Calculations on CuNiWO4 in Cmcm with r2SCAN yield a magnetization M of 0.00 Bohr magnetons per atom.
With PBE, we obtain for CsAgO in I4/mmm (I4/m symmetry prior to optimization) a density of 4.991 g/cm³, an average nearest-neighbor distance of 2.393 Å, an a of 10.42 Å, a cell length c of 6.298 Å and a minimum distance from Ag to any other atom of 2.071 Å. When CsAgO (I4/mmm) is measured, a = 10.243, c = 6.168 Å (diffraction). When CsAgO (KAgO type, I-4) is measured, the density is 5.1 g/cm³ (directly measured density).
Calculations on Zn₄Se₂STe in Pm (-0.75% equibiaxial strain in (010)) with HSE06@PBE yield a calculated minimum direct band gap of 1.803 eV.
With HSE06, we obtain for a 2D form of AsNbSe₄ a calculated energy gap of 0.00 eV.
Calculations on ordered W₀.₇₅Mo₀.₂₅O₃ in Amm2 (under uniaxial strain of +2.4% in the [010] direction) with PBE yield a volume per atom of 14.4 Å^3/atom.
Calculations on HfZr₂TaO₈ in P4̄m2 (biaxially strained by -3% in the (100) plane, cell otherwise fixed) with PBEsol yield an E_strain of 29.90 meV atom⁻¹ and an average in-plane stress (tensile positive) of -14.81 GPa.
With PBEsol, we obtain for ordered Ge₀.₂₅Si₀.₇₅ in P4̄m2 (biaxially strained by +3% in the (100) plane, cell otherwise fixed) an E_strain of 23.76 meV atom⁻¹ and an average in-plane stress (tensile positive) of 5.747 GPa.
Calculations on ceria (cerium dioxide) with PET-OMat-S (machine-learned potential) yield a volume per atom of 13.6 Å^3/atom. As measured, it has a volume of 13.18 Å³/atom (298 K, diffraction).